First-principles data

r2SCAN gives HgInGaS₄ [I4̄, no. 82] a formation energy of -0.64 eV atom⁻¹.
HSE06+D3 gives CdGaAlTe₄ [I4̄, no. 82] a formation energy of -0.46 eV atom⁻¹.
r2SCAN predicts that DyRuSi [Pnma, no. 62] has a formation energy of -0.89 eV atom⁻¹.
Experiment gives GeTe (R3m) a formation enthalpy of -49.5 kJ/mol (powder, 298 K). r2SCAN+rVV10 predicts that GeTe [R-3m] has a formation energy of 0.06 eV atom⁻¹.